TiSnS4 (Imma, no. 74) / MACE-MPA-0 (machine-learned potential) / volume 22.2 Å³ per atom
WTiO4 (Cmmm, no. 65), -0.5% biaxial strain in the (100) plane / PBEsol / volume 10.6 Å³ per atom
SnSi3C4 (Amm2, no. 38), -1.6% uniaxial strain along [100] / r2SCAN / volume 11.6 Å³ per atom
calcium fluoride (CaF2) (Fm-3m, no. 225) / LDA / volume 12.6 Å³ per atom [measured: volume 13.58 Å³/atom (diffraction)]
Al3B2P2As3 (R3m, no. 160), -2% biaxial strain in the (11-20) plane / PBE / volume 18.1 Å³ per atom
Sc5N4P (I4/m, no. 87), +2.25% biaxial strain in the (001) plane / PBE / volume 13.4 Å³ per atom
ScBa2Cu3O7 (Pmmm, no. 47) / PBEsol / volume 12.6 Å³ per atom
CaAg3 (I4/mmm, no. 139) / PBEsol / volume 19.5 Å³ per atom
InBN2 (Pmm2, no. 25) / r2SCAN+D3(BJ) / volume 13.5 Å³ per atom
W2S3Se (Cm, no. 8), -2% biaxial strain in the (100) plane / PBE+D3(BJ) / volume 17.5 Å³ per atom
CdSnSbBi (R3m, no. 160), +1.5% biaxial strain in the (0001) plane / PBEsol / volume 36.2 Å³ per atom
Cd2SeTe (R-3m, no. 166) / PBE / volume 26.3 Å³ per atom